{"formula": "Ga4SnSiO10", "sg": "Amm2, orthorhombic", "case": "same cell size and shape as Al4SnSiO10", "xc": "SevenNet-0+D3(BJ) (machine-learned potential)", "frequency of the lowest Γ-point optical mode (negative values denote imaginary frequencies) [cm^-1]": -61.28}
{"formula": "PtAu", "sg": "P-6m2, hexagonal", "xc": "PET-OMAD-S (machine-learned potential)", "formation energy [eV atom⁻¹]": 0.05}
{"formula": "Cs2FeS2", "sg": "Ibam, orthorhombic", "xc": "revPBE", "volume [Å3/atom]": 34.3}
{"formula": "CuSnCd2Se4", "sg": "C2/m, monoclinic", "case": "external pressure of 12 GPa", "xc": "GGA-PBE", "D(E) averaged from about 0.2 eV below to about 0.2 eV above E_F [states/eV per atom]": 0.289}
{"formula": "NbC (niobium carbide)", "sg": "P-6m2, hexagonal", "xc": "GGA-PBE", "density [g cm⁻³]": 7.495, "average nearest-neighbour interatomic distance [Å]": 2.275, "cell length a [Å]": 3.056, "unit cell dimension c [Å]": 2.873, "average distance from the C site to its 6 nearest neighbors [Å]": 2.275, "expt.": "NbC (face-centred cubic, Fm-3m): density = 7.85 g/cm³ (theoretical density)"}
{"formula": "Fe2Co3Ni3", "sg": "P-4m2", "case": "+0.75% biaxial strain in the (001) plane", "xc": "MACE-MPA-0 (machine-learned potential)", "strain-induced change in total energy [meV/atom]": 0.716, "average in-plane stress (tensile positive) [GPa]": 1.343}
{"formula": "Sn2GePb", "sg": "P3m1, trigonal", "xc": "WC", "D(E) averaged from about 0.2 eV below to about 0.2 eV above E_F [states/eV per atom]": 0.249, "mean magnitude of the group velocity on the Fermi surface [10⁵ m/s]": 4.102}
{"formula": "Mn6ZnSnC2", "sg": "P4/mmm, tetragonal", "xc": "GGA-PBEsol", "magnetic moment [μB/atom]": 0.81, "expt.": "MnSn0.166667Zn0.166667C0.333333 (alloy, Pm-3m): saturation moment per atom = 0.192 μB (1.8 K, isothermal magnetization M(H))"}
{"formula": "Li4PH", "sg": "I41/a, tetragonal", "xc": "GGA-PBEsol", "static dielectric constant κ": 18.0}
{"formula": "O3-sodium chromite", "sg": "R-3m, rhombohedral", "case": "uniaxial strain ε = -1% along [1-100]", "xc": "GGA-PBEsol", "remark": "not the ground state", "volume [Å3/atom]": 10.1}
{"formula": "PdNi", "sg": "R-3m, rhombohedral", "xc": "revTPSS", "remark": "doubtful: it includes the strain energy of another functional's geometry", "formation energy [eV atom⁻¹]": 0.08}
{"formula": "Li3Ag", "sg": "P63/mmc, hexagonal", "xc": "PBE+D3(BJ)", "C33 [GPa]": 65.64, "C44 [GPa]": 15.08, "ν (Hill average)": 0.280, "aggregate compressional wave velocity V_P [km/s]": 3.882, "polycrystalline shear wave velocity [km/s]": 2.147, "Debye temperature from elastic wave velocities [K]": 285.3}
{"formula": "In2SbAsSeTe5", "sg": "Pm, monoclinic", "xc": "PBE+D3(BJ)", "calculated E_g [eV]": 0.00}
{"formula": "Zn4Sn2SiGeO12", "sg": "R3, rhombohedral", "case": "external pressure of 5 GPa", "xc": "GGA-PBE", "m_h* (harmonic average over directions) [m₀]": 2.623}
{"formula": "Fe2PtNi9", "sg": "P4/mmm, tetragonal", "xc": "WC", "magnetic moment [μB/atom]": 0.93}
{"formula": "tetragonal strontium titanate", "sg": "I4/mcm, tetragonal", "case": "-3% biaxial strain in (001), no Poisson relaxation", "xc": "AM05+U", "CBM effective mass [m₀]": 0.71, "expt.": "unstrained SrTiO3 (I4/mcm): electron mass = 1.5 m_e (single crystal, quantum oscillations)"}
{"formula": "Ni2AgCuAl2", "sg": "Amm2", "case": "+3.6% biaxial strain in the (001) plane, other dimensions held", "xc": "PET-MAD-S 1.6 (machine-learned potential)", "strain-induced change in total energy [meV/atom]": 31.77, "average in-plane stress (tensile positive) [GPa]": 8.593}
{"formula": "Sb2Si3O9", "sg": "P63/m, hexagonal", "xc": "HSE06@PBE", "calculated direct band gap [eV]": 5.664}
{"formula": "AlTaO4", "sg": "P-4m2", "case": "on the lattice of ScTaO4", "xc": "GGA-PBE", "calculated E_g [eV]": 2.54}
{"formula": "Mg2SnSiSb4", "sg": "I-4, tetragonal", "xc": "rev-vdW-DF2", "formation energy [eV atom⁻¹]": -0.07}
{"formula": "NbP", "sg": "I41md", "case": "+3% uniaxial strain along [001]", "xc": "HSE", "calculated E_g [eV]": 0.00, "expt.": "unstrained NbP (I41md): band gap = 0 eV (a metal, no gap)"}
{"formula": "TiGeO4", "sg": "Cmmm, orthorhombic", "xc": "PW91", "volume [Å3/atom]": 10.2}
{"formula": "ordered AlSe0.625S0.375", "sg": "Pm, monoclinic", "case": "(001) in-plane biaxial strain of +0.8%", "xc": "optB88-vdW", "CBM effective mass [m₀]": 0.48}
{"formula": "CeTe3 (cerium tritelluride)", "case": "two-dimensional structure, +1% equibiaxial in-plane strain", "xc": "DFT-LDA", "work function [eV]": 4.91}